Compound & Space group & System & Functional & Average volume per atom [Å³/atom] & expt. \\
\hline
WMo2N3 & C2/m & - & GGA-PBEsol & 10 & - \\
TaNbW2As8 & Cm & - & r2SCAN meta-GGA & 18 & - \\
ordered SnSe0.4Te0.6 & R-3m & -2.4% uniaxial strain along [0001] & DFT-LDA & 29 & - \\
A-lanthanum oxide & - & +1.5% biaxial strain in the (0001) plane & PBE+D3(BJ) & 17 & unstrained La2O3 (Ia-3): volume 18.62 Å³/atom (diffraction) \\